HSE06@PBE predicts that Cs₂BaSnI₆ in #83 (-0.5% equibiaxial strain in (001)) has a computed minimum direct energy gap of 2.167 eV.
PBE+U predicts that Eu₂In₂O₂S₃ in #12 has a magnetization M of 1.56 Bohr magnetons per atom.
PBEsol gives CsInSeTe in #69 an average volume per atom of 35.4 Å3/atom.
PET-OMat-S (machine-learned potential) gives CoCu in P4/nmm a modulus of rigidity (Hill average) of 68.36 GPa, a polycrystalline Young's modulus (Hill) of 179.8 GPa, an elastic tensor component C11 of 276.6 GPa, an elastic tensor component C12 of 75.63 GPa, an elastic tensor component C13 of 137.6 GPa and an elastic tensor component C33 of 204.9 GPa.
GW (G0W0@PBE) predicts that half-Heusler TiPtGe in #216 has a computed minimum direct energy gap of 2.126 eV.
PBE predicts that BaAg₂Pb in #166 (remark: doubtful: it includes the strain energy of another functional's geometry) has a formation enthalpy of -0.23 eV atom⁻¹.
PBEsol gives gamma-titanium monohydride in #131 (+2.4% equibiaxial strain in (001)) a lowest q = 0 optical phonon frequency ν_opt (minus sign if imaginary) of 192.4 cm-1.
MACE-MPA-0 (machine-learned potential) predicts that CdHgZnS₃ in #156 (remark: without LO-TO splitting) has a highest Γ-point phonon frequency of 295 cm-1.
MACE-MPA-0 (machine-learned potential) gives klockmannite copper monoselenide (-0.75% equibiaxial strain in (0001)) a strain energy of 1.177 meV per atom and a mean biaxial stress (tension positive) of -1.236 GPa.
PBE predicts that LaCo₄Sb₁₂ in #204 has a lattice parameter along the a axis of 9.214 Å.
PET-MAD-S 1.6+D3(BJ) (machine-learned potential) predicts that Ba₂ZrTiO₆ in #38 (-2% equibiaxial strain in (100)) has a strain energy of 9.535 meV per atom and a mean biaxial stress (tension positive) of -5.717 GPa.
mBJ gives Ti2GeO6 in C222 (remark: doubtful) a CBM effective mass of 2.06 m_0.
PBEsol predicts that Zn₂HfSiO₆ in #146 has a computed minimum direct energy gap of 3.433 eV.
PBE gives MgSnTa₂O₈ in #38 a CBM effective mass of 1.02 m_0.
MACE-MPA-0 (machine-learned potential) gives TiZn₂ in #227 an average volume per atom of 15.1 Å3/atom. Measurements on TiZn2 (P63/mmc) find a volume of 15.19 Å³/atom (diffraction).
GW (G0W0@PBE) predicts that Ga₃InO₆ in #8 has a computed minimum direct energy gap of 3.623 eV. Experiment gives In0.5Ga1.5O3 (alloy, monoclinic beta-Ga2O3 type (dominant), C2/m) a band gap of 4.55 eV (film).